Simulation summary

Q: What does GFN1-xTB (tight binding) give for B₂AsN [P4̄m2, no. 115]?
A: The lowest q = 0 optical phonon frequency ν_opt (minus sign if imaginary) is 310.7 cm⁻¹.

Measurements on WP (Pnma) at ambient pressure find a volume of 14.39 Å³/atom (diffraction).
Task: estimate the PET-OMat-S (machine-learned potential) result for WP [Fm3̄m, no. 225] (under an applied pressure of 10 GPa).
Answer: atomic volume 15 Å³ per atom